First-principles data

With HSE06, we obtain for ordered Ga$_{0.2}$Sc$_{0.8}$N (space group I4/m) a computed band-gap energy of 1.59 eV.

With B3PW91, we obtain for chalcopyrite AgGaSe2 (space group I-42d) (at 6 GPa) a computed band-gap energy of 1.89 eV. In the lab, AgGaSe2 (I-42d) at ambient pressure shows a band gap of 1.7 eV (optical absorption edge).

Calculations on ordered AlAs$_{0.5}$Sb$_{0.5}$ (space group R3m) (under uniaxial strain of -0.5% in the [11-20] direction) with HSE06 yield a computed band-gap energy of 1.13 eV.

With optB88-vdW, we obtain for CdAl$_4$Sb$_4$Se (space group R3m) a computed band-gap energy of 0.77 eV.

Calculations on Sr$_2$CdS$_3$ (space group Immm) with r2SCAN0 yield a computed band-gap energy of 4.07 eV.

With HSE06, we obtain for YAgTe$_2$ (space group C2/m) a computed band-gap energy of 1.24 eV.

With HSE06, we obtain for TaWV$_4$ (space group Cmmm) a computed band-gap energy of 0.00 eV.

With HSE06, we obtain for ZrTa$_5$ (space group P2/m) a computed band-gap energy of 0.00 eV.